Simulation summary

Crystal; Symmetry; Case; Theory; Remark; Result; observed
FeBi2F8; C2/m; -; r2SCAN; -; mean atomic volume 14.5 Å3/atom; -
Ni2CuIn; I-4m2; -; PBEsol; -; θD from the mean sound velocity 330.1 K; -
ThRu4P12; Im-3; neutral P on the Ru site (P_{Ru}), 34-atom supercell, elemental reference states; PBEsol; -; E_form 4.53 eV; -
AcSCl; F-43m; Se atom occupying a Cl lattice site (Se_{Cl}), substituted fraction x = 1/16; TASK; -; "net μ_spin per cell 0.988 μB; maximum site-projected spin moment 0.277 μB"; -
In4N3As; Pmm2; -; r2SCAN; -; electronic density of states near the Fermi level (within about 0.4 eV) 0.067 states/eV per atom; -
MgHf3Pd12; P4/mmm; Au atom occupying a Pd lattice site (Au_{Pd}) (site 1 of 5), substituted fraction x = 1/24; PBEsol; -; ΔE_sub -0.44 eV; -
Ag2CdSnSSe3; Cm; Fe atom occupying a Sn lattice site (Fe_{Sn}), substituted fraction x = 1/4; r2SCAN; -; "net μ_spin per cell 4.009 μB; maximum site-projected spin moment 3.549 μB"; -
Ta2NbHfO8; Pmmm; -; PBEsol; -; formation energy per atom -2.88 eV/atom; -
In4GaAs2Sb3; I-4m2; neutral Ga on the In site (Ga_{In}) (next to 4 Sb), 30-atom simulation cell; HSE06; -; calculated gap between the highest occupied and lowest unoccupied levels 0.091 eV; -
T1-pentamolybdenum trisilicide; -; Al atom occupying a Si lattice site (Al_{Si}) (next to 8 Mo and 2 Si), substituted fraction x = 1/18; HSE06; -; electronic density of states near the Fermi level (within about 0.4 eV) 0.463 states/eV per atom; -
fluorite-type PtSn2; -; -; r²SCAN-L; -; mean atomic volume 23.3 Å3/atom; volume = 22.19 Å³/atom (diffraction)
VNi14Si; P4/mmm; neutral Ni monovacancy (v_{Ni}) (site 4 of 5), 32-atom supercell, elemental reference states; PBEsol; -; E_form 1.49 eV; -
Ag2HgSnS2Se2; P1; -; PET-OMAD-S (machine-learned potential); -; θD from the mean sound velocity 165.6 K; -
La3PdGe3; Imm2; neutral La monovacancy (V_{La}) (next to 5 Ge and 2 Pd), 35-atom supercell, elemental reference states; PBEsol; -; E_form 3.16 eV; -
YScInAl; F-43m; (110) surface, 10.0 Å film; MACE-MPA-0 (machine-learned potential); -; surface energy 0.98 J m-2; -
A15 Cr3Rh; -; Fe atom occupying a Cr lattice site (Fe_{Cr}), substituted fraction x = 1/24; r2SCAN; doubtful: the cells may be in different spin or electronic states, so their differences needn't come from the stated change; electronic density of states near the Fermi level (within about 0.4 eV) 0.975 states/eV per atom; -
Zn4SeTe3; Cm; -; PBEsol; -; "unit cell dimension a 15.64 Å; length of lattice vector b 4.214 Å; c-axis length 7.278 Å; density 5.657 g/cm³; average nearest-neighbour interatomic distance 2.540 Å; β (conventional cell) 117.7 degrees"; -
Ga8N3As4Sb; P3m1; -; LDA; doubtful: it includes the strain energy of another functional's geometry; formation energy per atom -0.09 eV/atom; -
LaAuO(1 0 1); P4/nmm; 10.6 Å thin film; r²SCAN+D3(BJ)-ATM; -; CBM depth below vacuum 3.24 eV; -
Sc4SbS2; Cmcm; -; HSE06; -; formation energy per atom -1.56 eV/atom; -
Pd5Se; P-1; -; PBEsol; -; compression modulus 177 GPa; -
CaFe3O4; Pm-3m; -; PBEsol; -; compression modulus 175 GPa; -
TiCuAl5; R3m; neutral Cu on the Al site (Cu_{Al}) (site 1 of 5), 28-atom supercell, elemental reference states; HSE06; doubtful: it includes the strain energy of another functional's geometry; E_form -0.15 eV; -
Hf3Pd5(1 1 0); P4/mmm; 9.6 Å thin film; mBEEF; -; vacuum work function 4.20 eV; -
Y3IrO(1 0 0); Cmcm; 3.7 Å thin film; HSE06; doubtful; electronic density of states near the Fermi level (within about 0.2 eV) 0.622 states/eV per atom; -
Np2Rh2In; P4/mbm; -; PBEsol; -; calculated VBM–CBM gap 0.00 eV; -
diindium sulfide; P31m; -; HSE06; -; calculated VBM–CBM gap 0.00 eV; -
Sb2S2Te; R-3m; free-standing 2D crystal, number of layers: 3; PET-OMat-S+D3(BJ) (machine-learned potential); -; cleaving energy 0.32 J m-2; -
Mo3N2(10-11); R-3m; 7.3 Å thin film; HSE12s; -; calculated VBM–CBM gap 0.00 eV; -
TiAl3-type Pd3In; I4/mmm; Cd substituting for In, 1 in 8; r2SCAN; -; ΔE_sub 0.76 eV; -
Ba2ThAg2Se5(0 1 0); C2/m; 4.3 Å thin film; PBEsol; -; CBM depth below vacuum 2.77 eV; -
Cs2HfCl5I; I4mm; -; DSH; -; calculated VBM–CBM gap 5.71 eV; -